First-principles data

Si-III, -0.5% (111) biaxial strain by PET-MAD-S 1.6 (machine-learned potential) => volume per atom 18.2 Å3/atom [experimental value: unstrained Si (Ia-3): volume 18.26 Å³/atom (diffraction)]
BeLiP (space group #194) by DFT (PBEsol) => volume per atom 11.3 Å3/atom [experimental value: BeLiP (P4/nmm): volume 13.15 Å³/atom (diffraction)]
Al₅CoY (space group #123) by r2SCAN meta-GGA => volume per atom 17.1 Å3/atom
SnNbSr₂O₆ (space group #87) by PBEsol+U => volume per atom 13.7 Å3/atom
La₂SeSO₆Cl₂ (space group #6) by r2SCAN+D3(BJ)-ATM => volume per atom 22.9 Å3/atom
Al₇P₂As₂Sb₃ (space group #119) by r2SCAN meta-GGA => volume per atom 24.8 Å3/atom
ordered Cd₀.₅Zn₀.₅S₀.₅Se₀.₅ (space group #156), -0.8% (0001) biaxial strain by PET-MAD-S 1.6 (machine-learned potential) => volume per atom 23.8 Å3/atom
ordered Cd₀.₂Hg₀.₈Se₀.₂Te₀.₈ (space group #160), +3% (11-20) biaxial strain by SevenNet-l3i5 (machine-learned potential) => volume per atom 36.8 Å3/atom
Pb₆S₅Te (space group #12) by HSE06 hybrid DFT => volume per atom 27.9 Å3/atom
Ru₂MoNb₃ (space group #65) by BEEF-vdW => volume per atom 16.3 Å3/atom
Al₄Ga₂P₃As₃ (space group #156) by PET-MAD-S 1.6 (machine-learned potential) => volume per atom 21.7 Å3/atom
Rb4SeTe (space group R-3m), -3.6% biaxial strain in the (11-20) plane by HSE06 hybrid DFT => volume per atom 46.0 Å3/atom
Hg₄Mg₂Se₅S (space group #8), -0.75% (100) biaxial strain by SevenNet-l3i5 (machine-learned potential) => volume per atom 28.7 Å3/atom
ordered Ge₀.₁Sn₀.₉ (space group #160), +1.5% (0001) biaxial strain by HISS => volume per atom 34.0 Å3/atom
BiSrAsO₆ (space group #149), -1.2% (0001) biaxial strain by PET-OMAD-S (machine-learned potential) => volume per atom 14.1 Å3/atom
AgNb₅ (space group #65), under uniaxial strain of +1.5% in the [100] direction by HSEsol => volume per atom 17.4 Å3/atom
AlB2N3 (space group Imm2), -1% uniaxial strain along [010] by PET-OMAD-S (machine-learned potential) => volume per atom 7.2 Å3/atom
NiWO4 (space group P2/c), +1% biaxial strain in the (001) plane by r2SCAN+rVV10 (remark: not the ground state) => volume per atom 10.6 Å3/atom [experimental value: unstrained NiWO4 (P2/c): volume 10.65 Å³/atom (diffraction)]
Hf2MoAu (space group P4/mmm) by r2SCAN+SOC => volume per atom 18.6 Å3/atom
GaCuMg₄ (space group #97), -1.5% (100) biaxial strain by DFT (PBEsol) => volume per atom 18.6 Å3/atom
ordered CsCd₀.₅Mg₀.₅IBr₂ (space group #139) by DFT (PBEsol) => volume per atom 34.4 Å3/atom
AlB₃As₄ (space group #160), under 16 GPa by r2SCAN meta-GGA => volume per atom 14.1 Å3/atom
ordered Ge₀.₂₅Si₀.₇₅O₂ (space group #10) by PET-OMAD-S (machine-learned potential) => volume per atom 8.2 Å3/atom
InNa₂SbBr₆ (space group #146) by MACE-MPA-0 (machine-learned potential) => volume per atom 35.2 Å3/atom
AlW₂ (space group #164) by HISS+SOC => volume per atom 15.3 Å3/atom
Rh₂Re (space group #63) by DFT-LDA => volume per atom 13.5 Å3/atom
CuSrBaO₂Se (space group #139), +0.5% (001) biaxial strain by r2SCAN meta-GGA => volume per atom 19.2 Å3/atom
Ca2Ta2O7 (space group Fd-3m) by LAK => volume per atom 13.2 Å3/atom [experimental value: volume 12.67 Å³/atom (diffraction)]
Al₃WTi₂ (space group #166) by DFT (PBEsol) => volume per atom 16.0 Å3/atom
ordered AgScS₁.₅Se₀.₅ (space group #5), +1% (001) biaxial strain by r2SCAN meta-GGA => volume per atom 25.1 Å3/atom
ZrRuNiZn (space group Pmmm) by r2SCAN meta-GGA => volume per atom 14.5 Å3/atom
HfNb3Zn4 (space group I4/mmm) by MACE-MPA-0 (machine-learned potential) => volume per atom 16.5 Å3/atom